Simulation summary

r2SCAN+U predicts that rhombohedral ScAlCr2O6 (space group #146) has a band gap pressure coefficient of 11.1 meV/GPa, a calculated hydrostatic deformation potential of the gap (dE_g/dlnV) of -2.52 eV, a calculated V(∂E_g^dir/∂V) of -2.64 eV, a slope of ln(magnetic moment) vs. ln(volume) of 0.18 and a hydrostatic bulk modulus of 226 GPa.
DFT-r2SCAN predicts that Cs4K2CuSi2O8 (space group P42/mnm) has a band gap pressure coefficient of 7.7 meV/GPa, a calculated hydrostatic deformation potential of the gap (dE_g/dlnV) of -0.32 eV, a calculated V(∂E_g^dir/∂V) of -0.70 eV, a slope of ln(magnetic moment) vs. ln(volume) of 0.03 and a hydrostatic bulk modulus of 41.0 GPa.
r2SCAN+U gives tetragonal ZrWO4 (space group #141) a band gap pressure coefficient of -5.7 meV/GPa, a calculated hydrostatic deformation potential of the gap (dE_g/dlnV) of 1.58 eV, a calculated V(∂E_g^dir/∂V) of 1.50 eV, a slope of ln(magnetic moment) vs. ln(volume) of 0.19 and a hydrostatic bulk modulus of 279 GPa.
DFT-r2SCAN gives tetragonal BeAl2Se4 (space group #82) a band gap pressure coefficient of -48.3 meV/GPa, a calculated hydrostatic deformation potential of the gap (dE_g/dlnV) of 2.48 eV, a calculated V(∂E_g^dir/∂V) of 2.57 eV and a hydrostatic bulk modulus of 51.3 GPa.
r2SCAN+rVV10 gives triclinic C9H7N3OS (space group #2) a band gap pressure coefficient of -95.5 meV/GPa, a calculated hydrostatic deformation potential of the gap (dE_g/dlnV) of 1.09 eV, a calculated V(∂E_g^dir/∂V) of 0.63 eV and a hydrostatic bulk modulus of 11.4 GPa.
r2SCAN+U predicts that BaNdFe2O5 (space group P4/mmm) (remark: 4f levels left out; 4f moments left out) has a band gap pressure coefficient of 29.7 meV/GPa, a calculated hydrostatic deformation potential of the gap (dE_g/dlnV) of -4.16 eV, a calculated V(∂E_g^dir/∂V) of -4.44 eV, a slope of ln(magnetic moment) vs. ln(volume) of 0.05 and a hydrostatic bulk modulus of 140 GPa.
r2SCAN+U predicts that tetragonal BaCaMn2O5 (space group #123) has a band gap pressure coefficient of 3.0 meV/GPa, a calculated hydrostatic deformation potential of the gap (dE_g/dlnV) of -0.40 eV, a slope of ln(magnetic moment) vs. ln(volume) of 0.31 and a hydrostatic bulk modulus of 130 GPa.
r2SCAN+rVV10 gives monoclinic Mg(BF4)2 (space group #12) a band gap pressure coefficient of 155 meV/GPa, a calculated hydrostatic deformation potential of the gap (dE_g/dlnV) of -2.92 eV, a calculated V(∂E_g^dir/∂V) of -2.73 eV and a hydrostatic bulk modulus of 18.9 GPa.
DFT-r2SCAN predicts that rhombohedral K2Mg(CO3)2 (space group #166) has a band gap pressure coefficient of -3.2 meV/GPa, a calculated hydrostatic deformation potential of the gap (dE_g/dlnV) of 0.18 eV, a calculated V(∂E_g^dir/∂V) of 0.18 eV and a hydrostatic bulk modulus of 55.1 GPa. When it is measured, the bulk modulus is 57 GPa (single crystal, synchrotron single-crystal XRD in a diamond-anvil cell).
r2SCAN+U predicts that MnV3O9 (space group C2/c) has a band gap pressure coefficient of -54.8 meV/GPa, a calculated hydrostatic deformation potential of the gap (dE_g/dlnV) of 2.10 eV, a calculated V(∂E_g^dir/∂V) of 2.10 eV, a slope of ln(magnetic moment) vs. ln(volume) of 0.04 and a hydrostatic bulk modulus of 38.3 GPa.
DFT-r2SCAN gives orthorhombic Y3AlO6 (space group #36) a band gap pressure coefficient of 24.4 meV/GPa, a calculated hydrostatic deformation potential of the gap (dE_g/dlnV) of -3.70 eV and a hydrostatic bulk modulus of 151 GPa.
DFT-r2SCAN gives tetragonal SrCa2F6 (space group #139) a band gap pressure coefficient of 60.2 meV/GPa, a calculated hydrostatic deformation potential of the gap (dE_g/dlnV) of -5.05 eV, a calculated V(∂E_g^dir/∂V) of -5.12 eV and a hydrostatic bulk modulus of 83.8 GPa.
DFT-r2SCAN gives hexagonal BiF3 (space group #194) a band gap pressure coefficient of 34.9 meV/GPa, a calculated hydrostatic deformation potential of the gap (dE_g/dlnV) of -4.58 eV, a calculated V(∂E_g^dir/∂V) of -4.52 eV and a hydrostatic bulk modulus of 131 GPa.
r2SCAN+rVV10 gives monoclinic AlAsSe4 (space group #15) a band gap pressure coefficient of -169 meV/GPa, a calculated hydrostatic deformation potential of the gap (dE_g/dlnV) of 1.99 eV, a calculated V(∂E_g^dir/∂V) of 0.95 eV and a hydrostatic bulk modulus of 11.8 GPa.
DFT-r2SCAN gives hexagonal Y2AgAuO4 (space group #187) a band gap pressure coefficient of 12.3 meV/GPa, a calculated hydrostatic deformation potential of the gap (dE_g/dlnV) of -1.44 eV and a hydrostatic bulk modulus of 117 GPa.
DFT-r2SCAN predicts that monoclinic KAlP2O7 (space group #14) has a band gap pressure coefficient of 60.0 meV/GPa, a calculated hydrostatic deformation potential of the gap (dE_g/dlnV) of -4.14 eV, a calculated V(∂E_g^dir/∂V) of -5.31 eV and a hydrostatic bulk modulus of 68.9 GPa.
DFT-r2SCAN predicts that beta-Zr2O(PO4)2 has a band gap pressure coefficient of 31.3 meV/GPa, a calculated hydrostatic deformation potential of the gap (dE_g/dlnV) of -4.97 eV, a calculated V(∂E_g^dir/∂V) of -5.32 eV and a hydrostatic bulk modulus of 159 GPa.
DFT-r2SCAN gives tetragonal Sr2CuO2F2 (space group #139) a band gap pressure coefficient of 2.1 meV/GPa, a calculated hydrostatic deformation potential of the gap (dE_g/dlnV) of -0.21 eV, a calculated V(∂E_g^dir/∂V) of -0.38 eV, a slope of ln(magnetic moment) vs. ln(volume) of 0.23 and a hydrostatic bulk modulus of 100 GPa.
DFT-r2SCAN gives monoclinic Y4TiO4Se4 (space group #12) a band gap pressure coefficient of 8.9 meV/GPa, a calculated hydrostatic deformation potential of the gap (dE_g/dlnV) of -0.71 eV and a hydrostatic bulk modulus of 80.0 GPa.
r2SCAN+rVV10 predicts that orthorhombic SrAu2SnSe4 (space group #23) has a band gap pressure coefficient of -186 meV/GPa, a calculated hydrostatic deformation potential of the gap (dE_g/dlnV) of 5.46 eV, a calculated V(∂E_g^dir/∂V) of 5.44 eV and a hydrostatic bulk modulus of 29.4 GPa.
r2SCAN+U gives triplite-type Co2(PO4)F (space group #15) a band gap pressure coefficient of -6.1 meV/GPa, a calculated hydrostatic deformation potential of the gap (dE_g/dlnV) of 0.80 eV, a calculated V(∂E_g^dir/∂V) of 0.72 eV, a slope of ln(magnetic moment) vs. ln(volume) of 0.03 and a hydrostatic bulk modulus of 132 GPa.
r2SCAN+U+rVV10 predicts that orthorhombic C4H6MnO6 (space group #19) has a band gap pressure coefficient of -95.0 meV/GPa, a calculated hydrostatic deformation potential of the gap (dE_g/dlnV) of 2.93 eV, a calculated V(∂E_g^dir/∂V) of 3.02 eV, a slope of ln(magnetic moment) vs. ln(volume) of 0.02 and a hydrostatic bulk modulus of 30.8 GPa.
DFT-r2SCAN gives CeZnPN (space group R-3m) a band gap pressure coefficient of 23.2 meV/GPa, a calculated hydrostatic deformation potential of the gap (dE_g/dlnV) of -2.42 eV, a calculated V(∂E_g^dir/∂V) of -2.72 eV and a hydrostatic bulk modulus of 104 GPa.
r2SCAN+rVV10 predicts that monoclinic RbSb2 (space group #12) has a band gap pressure coefficient of 39.3 meV/GPa, a calculated hydrostatic deformation potential of the gap (dE_g/dlnV) of -0.71 eV, a calculated V(∂E_g^dir/∂V) of -0.11 eV and a hydrostatic bulk modulus of 18.1 GPa.